Computed values

compound, symmetry, system, observed, theory, remark, result
SnPtS4, P2/m, on the lattice of TiPtS4, -, r2SCAN+D3(BJ), -, theoretical band gap 1.23 eV
Ni₃CoSi₂, P2₁/m, +1.2% isotropic strain within the (001) plane, -, PBEsol, -, volume 10.7 Å³/atom
K4PbTe3, I4/mcm, -, -, PBE0, -, theoretical band gap 2.21 eV
ordered ZnSn₀.₅Si₀.₅O₃, R3, -, -, MACE-MPA-0+D3(BJ) (machine-learned potential), -, elastic constant C44 14.53 GPa; Poisson's ratio (Hill average) 0.388
ordered BaHf₀.₅Zr₀.₅O₃, P4/mmm, uniaxial strain ∥ [110]: -1%, -, PBEsol, -, lattice constant a 4.151 Å; lattice constant c 8.343 Å; density 7.398 g/cm³; mean distance to the nearest neighbour 2.242 Å; shortest distance from Ba to its first shell of neighbours 2.915 Å; longest distance from Ba to its first shell of neighbours 2.955 Å
W₃NbS₇Se, Pm, +1% isotropic strain within the (001) plane, -, GFN1-xTB (tight binding), "doubtful: the average over energy may be far from the value at the Fermi level itself, and can even change the other way", density of states within about 0.4 eV of the Fermi level 0.330 states/eV per atom
CrTaN₂, P4/mmm, +4.5% isotropic strain within the (001) plane, -, HSE06, -, magnetic moment 0.74 μB/atom
Ni₂ZnO₄ spinel, -, -2% isotropic strain within the (111) plane, -, PBEsol, -, "density of states within about 0.4 eV of the Fermi level 0.528 states/eV per atom; spin polarisation near the Fermi level 79.05 %; largest spin moment on one atom 0.802 μB; energy relative to the unstrained cell 7.651 meV/atom; mean in-plane stress, positive in tension -6.104 GPa"
sodalite-type Al₆Ca₄O₁₃, -, -1% isotropic strain within the (001) plane, "unstrained Al6Ca4O13 (sodalite type, I-43m): density 2.5 g/cm³ (single crystal, directly measured density)", PBE, -, density 2.543 g/cm³; mean distance to the nearest neighbour 1.879 Å; shortest distance from Al to its first shell of neighbours 1.767 Å; longest distance from Al to its first shell of neighbours 1.769 Å; strain normal to the (001) plane 1.108 %
cubic BaTiO3, Pm-3m, -1.5% biaxial strain in the (110) plane, unstrained BaTiO3 (Pm-3m): volume 13.61 Å³/atom (diffraction), rigid-ion Morse (force field), -, volume 12.6 Å³/atom
Pb₅GeS₄Se₂, C2/m, -, -, SevenNet-l3i5 (machine-learned potential), without LO-TO splitting, highest zone-center phonon 214 cm-1
Pd₃NiGe₄, Pm, +2.4% isotropic strain within the (001) plane, -, MACE-MPA-0 (machine-learned potential), -, volume 16.1 Å³/atom
HfO₂, P3₁21, strained +1.5% in shear between [112̄0] and [11̄00], -, PBEsol, doubtful, hole mass (harmonic mean over directions) 1.989 m_e
ordered Ta₁.₅Nb₀.₅Se₅, Cm, -, -, MACE-MPA-0 (machine-learned potential), -, volume 28.3 Å³/atom
cuprite (Cu₂O), -, uniaxial strain ∥ [001]: +0.75%, -, MACE-MPA-0+D3(BJ) (machine-learned potential), -, lowest optical phonon at the zone centre (negative if imaginary) 49.88 cm⁻¹
BaFe2TiO6, R3, +1% uniaxial strain along [0001], -, r2SCAN, -, "hole mass (harmonic mean over directions) 1.741 m_e; largest spin moment on one atom 3.952 μB; energy relative to the unstrained cell 0.626 meV/atom; uniaxial stress, positive in tension 1.991 GPa"